Within MACE-MPA-0 (machine-learned potential), HfFeIrAl (F-43m) is found to have an incompressibility of 181 GPa.
Within HSE, HfO2 (Pa-3) (on the lattice of RuO2) (remark: without LO-TO splitting) is found to have a highest optical phonon frequency at Γ of 916 cm⁻¹. When unstrained HfO2 (P21/c) is measured, the highest zone-centre phonon is 773 cm⁻¹ (Raman scattering).
Within MS2, CoLaH6 (No. 166) (-1.5% (0001) biaxial strain) is found to have a calculated energy gap of 2.56 eV.
BeCd2MgSe4 (No. 6) (lattice fixed to that of MgCd2BeS4) was studied in DD-RSH-CAM, where its calculated energy gap equals 3.18 eV.
RbBrF2 (No. 166) (-0.75% (0001) biaxial strain) was studied in r²SCAN (remark: without LO-TO splitting), where its highest optical phonon frequency at Γ equals 457 cm⁻¹.
Within r2SCAN+D3(BJ)-ATM, WLuCa2O6 (No. 12) (lattice fixed to that of Sr2LuWO6) is found to have an electronic density of states near the Fermi level (within about 0.2 eV) of 0.480 states/eV per atom.
Within PET-OMat-S (machine-learned potential), Li2RuGa3 (R-3m) is found to have a volume of 16.7 Å3/atom.
Within DD-RSH-CAM, ordered Sc2Se2.5S0.5 (No. 6) is found to have a calculated Eg^dir of 2.219 eV.